Q: What does LDA give for a sheet of ZrS2 (-0.75% biaxial strain in its plane)?
A: The calculated min. direct gap is 1.550 eV.

Task: estimate the HSE06@PBE result for Li₂TaNbO₆ in I4mm, tetragonal ((001) plane strained biaxially by -0.75%).
Answer: calculated min. direct gap 4.046 eV

Q: What does PBEsol give for rhombohedral BFO in R3c, rhombohedral?
A: The calculated min. direct gap is 1.107 eV.

Task: estimate the PBE result for Mg2Cd3O5 in I-4m2 (at 12 GPa).
Answer: calculated min. direct gap 0.675 eV

Task: estimate the rev-vdW-DF2 result for AlBN₂ in P6̄m2, hexagonal.
Answer: calculated min. direct gap 1.823 eV

Q: What does HSEsol give for ZrPtS₂Se₂ in Pm, monoclinic (in the TiPtS₂Se₂ lattice)?
A: The calculated min. direct gap is 1.091 eV.

Task: estimate the HSEsol result for In₂GaAlP₄ in Cm, monoclinic ((001) biaxial strain, ε_∥ = -3%, ε_⊥ = 0).
Answer: calculated min. direct gap 2.138 eV

Q: What does RPBE give for Sr₂TiSnO₆ in C2/m, monoclinic?
A: The calculated min. direct gap is 2.849 eV.

When Cd0.25Zn0.75S (alloy, P63mc) is measured, the band gap is 3.2 eV (film, optical absorption).
Q: What does HSE06 give for ordered Cd₀.₂₅Zn₀.₇₅S in Pm, monoclinic?
A: The calculated min. direct gap is 3.041 eV.

Q: What does PBEsol give for Al₃PAs₂ in Imm2, orthorhombic (-1.5% strain along the [010] axis, no transverse cell relaxation)?
A: The calculated min. direct gap is 1.473 eV.

When MgZn2O3 (alloy, P63mc) is measured, the band gap is 3.99 eV (film, optical transmission).
Q: What does r2SCAN give for MgZn₂O₃ in P3m1, trigonal ((0001) plane strained biaxially by -0.75%)?
A: The calculated min. direct gap is 1.683 eV.

In experiments on Bi2S3 (Pnma), the smallest direct gap is 1.7 eV (electrodeposited film).
Task: estimate the GW (G0W0 from PBEsol) result for Bi2S3 in R-3m.
Answer: calculated min. direct gap 0.878 eV

Task: estimate the HSE06@PBE result for CaPbF₄ in P4/mmm, tetragonal.
Answer: calculated min. direct gap 6.180 eV

Q: What does GW (G0W0 from PBE) give for ordered Mg₀.₇₅Zn₀.₂₅O in Pmmm, orthorhombic (uniaxial [100] strain of -2%)?
A: The calculated min. direct gap is 5.733 eV.

Q: What does r2SCAN give for Li₂GaAlO₄ in C2/m, monoclinic ((001) plane strained biaxially by +2%)?
A: The calculated min. direct gap is 5.727 eV.

Task: estimate the HSE06@PBE result for MgCdZn₈Se₁₀ in P3m1, trigonal ((101̄0) plane strained biaxially by +3%).
Answer: calculated min. direct gap 1.556 eV

Task: estimate the HSE06+D4 result for AlGa₃P₃As in Cm, monoclinic.
Answer: calculated min. direct gap 2.378 eV

In experiments on unstrained Li3PO4 (γ, Pnma), the band gap is 8.0 eV (single crystal).
Q: What does PBE give for beta-trilithium phosphate (uniaxial [001] strain of +2.4%)?
A: The calculated min. direct gap is 5.902 eV.

Q: What does HSE06@PBE give for SnSi5C6 in P3m1 (at 3 GPa)?
A: The calculated min. direct gap is 3.345 eV.

Task: estimate the PBE result for HfGe2TiO8 in C222.
Answer: calculated min. direct gap 2.909 eV

Task: estimate the rSCAN result for InGaSc₂N₄ in P4̄2m, tetragonal.
Answer: calculated min. direct gap 2.246 eV

Experimentally, unstrained PbSnO3 (Fd-3m) has a band gap of 2.8 eV (powder, UV-vis diffuse reflectance).
Task: estimate the vdW-DF-C09 result for lead metastannate in Pm3̄m, cubic (in the PbTiO₃ lattice).
Answer: calculated min. direct gap 2.978 eV

Task: estimate the PBE result for α-cesium lead trichloride.
Answer: calculated min. direct gap 2.208 eV

Q: What does optB88-vdW give for Mg2CdZnO4 in P4/mmm?
A: The calculated min. direct gap is 2.125 eV.